Computed values

crystal & symmetry & case & method & remark & result & measured \\
\hline
LaNi2P2 & I4/mmm & +2% uniaxial strain along [110] & GGA-PBE & - & average volume per atom 15.6 Å^3/atom & unstrained LaNi2P2 (I4/mmm): volume = 15.47 Å³/atom (diffraction) \\
wüstite (FeO) & - & under biaxial strain of +2% in the (001) plane & PET-OMat-S (machine-learned potential) & - & elastic strain energy -4.572 meV atom⁻¹; average in-plane normal stress (+ tensile, − compressive) -1.950 GPa & - \\
SrGe2O5 & P-1 & - & SevenNet-0 (machine-learned potential) & - & Hill shear modulus 43.62 GPa; polycrystalline Young's modulus (Hill) 115.7 GPa; isotropic Poisson ratio (VRH) 0.326; longitudinal wave velocity of the polycrystalline aggregate 5.696 km/s; isotropic aggregate V$_S$ 2.897 km/s; Θ$_D$ (elastic) 416.5 K & - \\
MoSBr & F-43m & - & HSE06@PBE & - & computed bandgap energy 1.68 eV & - \\
WMoS4 & - & sheet, -0.75% uniaxial strain in its plane, at right angles to a shortest lattice vector & GGA-PBE & - & ionization energy 5.79 eV & - \\
L10 PdFe & P4/mmm & - & GGA-PBEsol & - & bulk modulus 197 GPa & - \\
rock-salt LaP & Fm-3m & - & PET-OMat-S (machine-learned potential) & without LO-TO splitting & maximum zone-center phonon frequency (no LO-TO splitting) 142 1/cm & - \\
rhombohedral Bi$_6$PbTe$_{10}$ & R$\bar{3}$m, #166 & - & PBE+D3(BJ) & - & average volume per atom 33.5 Å^3/atom & volume = 33.75 Å³/atom (diffraction) \\